{"compound": "Hf-Nb compound HfNb2", "space_group": "#187", "method": "DFT-HSE06", "ΔHf [eV atom⁻¹]": 0.25}
{"compound": "Zn-Ag compound ZnAg", "space_group": "#129", "measured": "ZnAg (Pm-3m): formation enthalpy = -13 kJ/mol", "method": "PET-MAD-S 1.6 (machine-learned potential)", "ΔHf [eV atom⁻¹]": -0.02}
{"compound": "Nb-Al compound NbAl", "space_group": "#8", "method": "DFT-HSE06", "remark": "doubtful: it includes the strain energy of another functional's geometry", "ΔHf [eV atom⁻¹]": -0.32}
{"compound": "ZnHfF6", "space_group": "R-3", "method": "PET-MAD-S 1.6 (machine-learned potential)", "ΔHf [eV atom⁻¹]": -3.53}
{"compound": "magnesium molybdate", "space_group": "#14", "measured": "MgMoO4 (C2/m): formation enthalpy = -329.9 kcal/mol (298 K)", "method": "DFT-HSE06", "ΔHf [eV atom⁻¹]": -2.31}
{"compound": "RuC2", "space_group": "Immm", "method": "MACE-MPA-0 (machine-learned potential)", "ΔHf [eV atom⁻¹]": 0.87}
{"compound": "Hf-Nb-Au compound HfNb5Au2", "space_group": "#115", "method": "DFT-r2SCAN", "ΔHf [eV atom⁻¹]": -0.18}
{"compound": "Lu-Sc-In compound LuSc3In4", "space_group": "#139", "method": "DFT-r2SCAN", "ΔHf [eV atom⁻¹]": -0.53}
{"compound": "Pb3CdSe2Te2", "space_group": "#160", "method": "rev-vdW-DF2", "remark": "doubtful: it includes the strain energy of another functional's geometry", "ΔHf [eV atom⁻¹]": -0.49}
{"compound": "YAu2Ge2", "space_group": "I4/mmm", "method": "DFT-r2SCAN", "ΔHf [eV atom⁻¹]": -0.49}
{"compound": "BiSO", "space_group": "#139", "method": "DFT-r2SCAN", "ΔHf [eV atom⁻¹]": -0.89}
{"compound": "KNa3N4Cl2", "space_group": "#8", "method": "DFT-PBEsol", "ΔHf [eV atom⁻¹]": -0.77}
{"compound": "W2NiSi (tungsten nickel silicide)", "space_group": "#123", "method": "rev-vdW-DF2", "remark": "doubtful: it includes the strain energy of another functional's geometry", "ΔHf [eV atom⁻¹]": 0.06}
{"compound": "Sr3GeO5", "space_group": "#215", "method": "DFT-r2SCAN", "ΔHf [eV atom⁻¹]": -2.73}
{"compound": "ScIn2GaN4", "space_group": "P3m1", "method": "PET-MAD-S 1.6 (machine-learned potential)", "ΔHf [eV atom⁻¹]": -0.65}
{"compound": "Al4GaAs5 (aluminum gallium arsenide)", "space_group": "#44", "method": "OFR2", "ΔHf [eV atom⁻¹]": -0.51}
{"compound": "zinc silicate", "space_group": "#121", "measured": "Zn2SiO4 (trigonal, R-3): formation enthalpy = -1642 kJ/mol", "method": "DFT-PBEsol", "ΔHf [eV atom⁻¹]": -2.08}
{"compound": "Na2CdCl4", "space_group": "Cmmm", "method": "DFT (LDA)", "ΔHf [eV atom⁻¹]": -1.89}
{"compound": "HfNbV2C4 (hafnium niobium vanadium carbide)", "space_group": "#10", "method": "DFT-PBEsol", "ΔHf [eV atom⁻¹]": -0.61}
{"compound": "Sn5HgSe6", "space_group": "C2/m", "method": "DFT-PBEsol", "ΔHf [eV atom⁻¹]": -0.38}
{"compound": "InGaPSb", "space_group": "#160", "method": "DFT-PBEsol", "ΔHf [eV atom⁻¹]": -0.10}
{"compound": "Ga4AlP4Sb", "space_group": "#44", "method": "DFT-r2SCAN", "ΔHf [eV atom⁻¹]": -0.45}
{"compound": "LiInSeS", "space_group": "#24", "method": "DFT-r2SCAN", "ΔHf [eV atom⁻¹]": -1.10}
{"compound": "Mg-Y-Pd compound MgYPd4", "space_group": "#216", "method": "PET-OMat-S (machine-learned potential)", "ΔHf [eV atom⁻¹]": -0.71}